* anti-CdI2-type Ti₂O: r²SCAN+D4 volume per atom 12 Å³/atom
* alpha-PbO2-type ZnF₂: DFT (r2SCAN) calculated density 5.05 g/cm³, signed distance to the hull of all other phases (positive above) -2556 meV atom⁻¹, energy of cohesion 3.66 eV atom⁻¹; vs observed: ZnF2 (P42/mnm): cohesive energy = 3.63 eV per atom (heats of formation); ZnF2 (tetragonal, P42/mnm): density = 4.9 g/cm³
* Sc11Os4 (Fm-3m): DFT (r2SCAN) volume per atom 20 Å³/atom; vs observed: volume = 19.80 Å³/atom (diffraction)
* HoRh₂Ge₂ (#139): anisotropic Eliashberg theory in r²SCAN anisotropic Eliashberg Tc (r2SCAN) 0.7 K
* SrV₄O₁₀ (#2): r²SCAN+U with the gap of HSE06, with independent particles imaginary refractive index k of the film at 248 nm 0.54, Re(ñ) of the film at 248 nm 2.90
* ZnNi₉O₁₀ (#2): r²SCAN+U calculated density 6.80 g/cm³, signed distance to the hull of all other phases (positive above) 13 meV atom⁻¹
* MgSb₂Te₄ (#166): r²SCAN+rVV10 calculated density 5.85 g/cm³, signed distance to the hull of all other phases (positive above) 17 meV atom⁻¹, energy of cohesion 2.86 eV atom⁻¹
* Hf4C3N (Pm-3m), (100) surface: DFT (r2SCAN) surface energy 1.8 J/m^2